Computed values

Crystal  Symmetry  Theory  Remark  Bulk modulus [GPa]  experiment
tetragonal V₈W  I4/mmm, tetragonal  MACE-MPA-0 (machine-learned potential)  -  197  -
tetragonal Ba₂InO₄  I4/mmm, tetragonal  LDA  -  101  -
Ta11Ru  Immm  PBEsol  -  217  -
rhombohedral La₃AlS₆  R3, rhombohedral  PET-MAD-S 1.6 (machine-learned potential)  -  64  -
tetragonal Sc₂RuCo  P4/mmm, tetragonal  PBEsol  -  143  -
TaVCo  Ima2  MACE-MPA-0 (machine-learned potential)  -  178  -
trigonal K₂Hg₂AsSb  P3m1, trigonal  PET-OMat-S (machine-learned potential)  -  21  -
orthorhombic MnFeZnAl  Pmmm, orthorhombic  HSE06  -  97  -
trigonal HfZr₂TiN₄  P3m1, trigonal  PBEsol  -  270  -
tetragonal Nb₂CoIrPb₂  P-4m2, tetragonal  SevenNet-0 (machine-learned potential)  -  142  -
cubic HfIr₃  Pm-3m, cubic  r2SCAN  -  304  bulk modulus 279 GPa (powder, high-pressure X-ray diffraction)
tetragonal Hf₄Pt₄AlInSb₂  I-4, tetragonal  r2SCAN  -  152  -
Y3NpSb4  Pm-3m  PET-OMat-S (machine-learned potential)  -  56  -
orthorhombic Sr₂Ga₃  Cmcm, orthorhombic  PET-OMAD-S (machine-learned potential)  -  34  -
cubic YbPt₃  Pm-3m, cubic  r2SCAN  -  182  -
hexagonal BaAg₂  P6/mmm, hexagonal  PET-MAD-S 1.6 (machine-learned potential)  -  42  -
monoclinic ordered AlAs₀.₆Sb₀.₄  Cm, monoclinic  PET-OMat-S+D3(BJ) (machine-learned potential)  -  65  -
CaY3Zr2N6  C2/m  PET-OMAD-S (machine-learned potential)  -  187  -
triclinic W₂OsTe₄  P-1, triclinic  PET-OMAD-S (machine-learned potential)  -  45  -
monoclinic Ti₃Rh₆FeCo₂  C2/m, monoclinic  PBEsol  not the ground state  238  -
YS2  P-1  SevenNet-0+D3(BJ) (machine-learned potential)  -  71  -
triclinic Cd₄AtCl₇  P1, triclinic  r2SCAN  -  6  -
orthorhombic AgAu₅Cu  Imm2, orthorhombic  PBEsol  -  164  -
orthorhombic Pd₅Au  Cmmm, orthorhombic  PBEsol  -  199  -
Ti2V2N  P4/mmm  r2SCAN  -  201  -
orthorhombic Hf₅ZrAl₂C₂  Amm2, orthorhombic  PET-OMat-S (machine-learned potential)  -  136  -
cubic Cs₂AgRhF₆  Fm-3m, cubic  SevenNet-l3i5 (machine-learned potential)  -  39  -
Cr4N  Fdd2  PBEsol  -  289  -
tetragonal Sc₅As₄Se  I4/m, tetragonal  PET-OMat-S (machine-learned potential)  -  83  -
trigonal Ir₂Co₃Ag  P3m1, trigonal  PBEsol  -  233  -
trigonal Sc₂Au₃In  P-3m1, trigonal  PET-OMat-S (machine-learned potential)  -  94  -
monoclinic Ca₂Cu₂Ga  C2/c, monoclinic  PBEsol  -  55  -